With DFT (r2SCAN), we obtain for the TiCo3 (0001) surface (P63/mmc, no. 194) (14.4 Å thin film) (remark: doubtful) a magnetization M of 0.75 μ_B/atom.
Calculations on the (100) surface of CaIrB (C2/m) (10.5 Å film) with DFT (r2SCAN) yield a DOS near E_F (about ±0.2 eV) of 0.302 states/eV per atom.
Calculations on vanadium replacing Ir (site 2 of 2) in TaIr (Pmma, no. 51) (16.7% V substitution) with DFT (r2SCAN) yield a unit cell dimension a of 13.79 angstrom, a length of lattice vector b of 2.914 angstrom, a unit-cell parameter c of 4.772 angstrom, a doped-site bond distance d_avg, averaged over the 12 nearest neighbours of 2.869 angstrom and a change in cell volume per atom of 0.198 %.
With DFT (r2SCAN), we obtain for Y3Fe4B4C3 (I4/mmm) a DOS near E_F (about ±0.4 eV) of 0.454 states/eV per atom, a spin polarization ratio near the Fermi energy of -43.13 % and a max. atomic spin moment m_s of 2.084 μB.
With MVS, we obtain for CoTeS2 (R-3m, no. 166) a DOS near E_F (about ±0.4 eV) of 0.425 states/eV per atom.
Calculations on the Au4ZnGe (100) surface (Fddd, no. 70) (9.4 Å thin film) with DFT (r2SCAN) yield a theoretical electronic band gap of 0.00 eV.
Calculations on In2GaTe2Se (Imm2) with DFT (PBEsol) yield an average volume per atom of 26.2 Å³ per atom.
Calculations on D019 Fe3Ge (P63/mmc) with DFT (r2SCAN) yield a magnetization M of 1.80 μ_B/atom. Experimentally, it has a saturation moment per atom of 1.637 μB (hexagonal DO19, 5 K, VSM magnetometry).
With hybrid DFT (HSE06), we obtain for Ca3PdGa3Ge2 (P-62m, no. 189) a theoretical electronic band gap of 0.00 eV.
Calculations on the tetragonal triuranium silicide (101) surface (4.8 Å thin film) with DFT (r2SCAN) yield a DOS near E_F (about ±0.2 eV) of 2.243 states/eV per atom.
With hybrid DFT (HSE06), we obtain for a neutral Pb antisite on the Ti site in Ba3Ti2PbO9 (P-3m1, no. 164) (30-site supercell) an average nearest-neighbor outward relaxation at the defect site of 0.123 angstrom and a maximum atomic displacement in the host lattice of 0.131 angstrom.
With DFT (r2SCAN), we obtain for Ba2SrCaTi4O12 (I4mm, no. 107) an average volume per atom of 12.3 Å³ per atom.